Sc36GaGe18N18 (space group P-6m2), spin-unpolarized
functional: r²SCAN
mean atomic volume: 15.4 A^3/atom

Fe2TiAl (space group Fm-3m)
functional: r²SCAN
surface energy for the energetically favored orientation and termination: 1.21 J m⁻²

Cs2NaAsBr6 (space group Fm-3m), (111) surface
functional: r2SCAN+rVV10
remark: about 1.0 eV more on a face of like energy
EA (semi-local DFT): 2.63 eV
semilocal ionisation potential IP = E_vac − EV: 5.35 eV

ZrTaS4 (space group P2/m), (001) surface plane
functional: r2SCAN+rVV10
surface formation energy: 0.19 J m⁻²

Co16CrGe7O32 (space group P-43m)
functional: HSE
mass per unit volume: 5.81 g/cc
formation energy with respect to competing phases: 21 meV atom⁻¹

CaAs2O6 (space group P-31m)
functional: r2SCAN+rVV10
computed bandgap: 4.52 eV

BaCuScS3 (space group Cmcm)
functional: the study of doping limits (r2SCAN+rVV10, against HSE06's band edges)
n-type doping limit below the CBM: 0.19 eV
lowest Fermi level attainable by p-type doping, referenced to the VBM: -0.62 eV

Mg2GaAsN4 (space group Pmn2_1)
functional: r²SCAN
ΔEf: -0.64 eV atom⁻¹

MgS2O7 (space group P2_12_12_1)
functional: r²SCAN
K0: 45 GPa

TmPtGa (space group Pnma), (101) surface plane
functional: r²SCAN
N2 adsorption energy ΔE_ads in the molecular state from r2SCAN: -0.46 eV

TaWMo (space group Fmm2), (113) surface plane
functional: r²SCAN
surface formation energy: 3.11 J m⁻²

CaY2Te4 (space group P2/m)
functional: r2SCAN+rVV10
K0: 37 GPa

zinc-blende BeTe
functional: HSE06+D3
total magnetic moment per atom: 0.00 μB/atom

BaPO3F (space group P21/c)
functional: r²SCAN
K0: 54 GPa

Sm2Si2O7 (space group P2_1/c)
functional: r²SCAN
mean atomic volume: 12.0 A^3/atom
measured: Sm2Si2O7 (P41): volume 12.43 Å³/atom (diffraction)

Sc2TiNi3 (space group Immm)
functional: r²SCAN
elongation of the Wulff shape: 1.06
flatness of the crystal's equilibrium form: 1.28
Wulff area fraction of the main facet family: 43 %
weighted surface energy γ̄ (Wulff shape): 1.60 J m⁻²
formation energy ΔEf for a 5 nm crystallite: -0.258 eV atom⁻¹
sphericity (Wulff construction): 0.91